Simulation summary

Within r²SCAN, Ca2CuSe3 in #156 is found to have a net spin moment of 0.00 μ_B/atom.
Li3Ti3SbTe4 in #160 was studied in r²SCAN, where its net spin moment equals 0.00 μ_B/atom.
Cr2UO6 in P-31m was studied in r²SCAN, where its net spin moment equals 0.00 μ_B/atom.
La2V5Sb3 in #164 was studied in r2SCAN+rVV10, where its net spin moment equals 0.00 μ_B/atom.
FeSbO4 in #14 was studied in r2SCAN+U, where its net spin moment equals 0.00 μ_B/atom.
NbCr2C2 in #166 was studied in r²SCAN, where its net spin moment equals 0.00 μ_B/atom.
Within r2SCAN+rVV10, ScVAsSe2 in #12 is found to have a net spin moment of 0.00 μ_B/atom.
MgSeO3 in #2 was studied in r2SCAN+rVV10, where its net spin moment equals 0.00 μ_B/atom.
FeNi2 in #71 was studied in r²SCAN, where its net spin moment equals 1.40 μ_B/atom. When FeNi2 (alloy, Fm-3m) is measured, the saturation moment per atom is 1.444 μB (2 K, SQUID).
Within r²SCAN, MoGa2As4 in I-4 is found to have a net spin moment of 0.00 μ_B/atom.
Within r2SCAN+U, AuCrTiMoO6 in P1 is found to have a net spin moment of 0.00 μ_B/atom.
Within r²SCAN, NaTaWN4 in Pnma is found to have a net spin moment of 0.00 μ_B/atom.
Within r2SCAN+rVV10, TiRuS3 in P-31c is found to have a net spin moment of 0.00 μ_B/atom.
Within r2SCAN+rVV10, AuTaWTe5 in #1 is found to have a net spin moment of 0.00 μ_B/atom.
Within HSE06, Fe2GaO4 in #91 is found to have a net spin moment of 0.14 μ_B/atom. When Fe2GaO4 (spinel, Fd-3m) is measured, the saturation moment per atom is 0.679 μB (quenched).
CaPd5C3 in #1 was studied in r²SCAN (remark: the magnetic order is undecided), where its net spin moment equals 0.02 μ_B/atom.
CoGa2TiO6 in C2/c was studied in r2SCAN+U, where its net spin moment equals 0.00 μ_B/atom.
Within HSE06, AlVO3 in R32 is found to have a net spin moment of 0.00 μ_B/atom.
ZnV3O6 in #7 was studied in r2SCAN+U, where its net spin moment equals 0.50 μ_B/atom.
Within r2SCAN+U+rVV10, Pb3TiO4 in #6 is found to have a net spin moment of 0.00 μ_B/atom.
Within r²SCAN, NbOF in #123 (remark: the magnetic order is undecided) is found to have a net spin moment of 0.13 μ_B/atom.
La4O5 in #164 was studied in r²SCAN (remark: the magnetic order is undecided), where its net spin moment equals 0.00 μ_B/atom.
Within r2SCAN+rVV10, InCr2BS6 in P21/m is found to have a net spin moment of 0.60 μ_B/atom.
Within r2SCAN+rVV10, CuMgCrTe3 in #160 (remark: the magnetic order is undecided) is found to have a net spin moment of 0.52 μ_B/atom.
SrSiN2 in P21/c was studied in r2SCAN+rVV10, where its net spin moment equals 0.00 μ_B/atom.
tetragonal MoB was studied in r²SCAN, where its net spin moment equals 0.00 μ_B/atom.
CrNbRuSe6 in #12 was studied in r2SCAN+rVV10, where its net spin moment equals 0.00 μ_B/atom.
Ca2(CN2)Cl2 in #12 was studied in r²SCAN, where its net spin moment equals 0.00 μ_B/atom.
Zr3BN5 in Pmmm was studied in r²SCAN, where its net spin moment equals 0.00 μ_B/atom.
Within r²SCAN, AlGe in P-1 is found to have a net spin moment of 0.00 μ_B/atom.
NaCoMn2S4 in #31 was studied in r²SCAN, where its net spin moment equals 0.75 μ_B/atom.
Within r²SCAN, CaSc2Si2 in P21/c (remark: the magnetic order is undecided) is found to have a net spin moment of 0.07 μ_B/atom.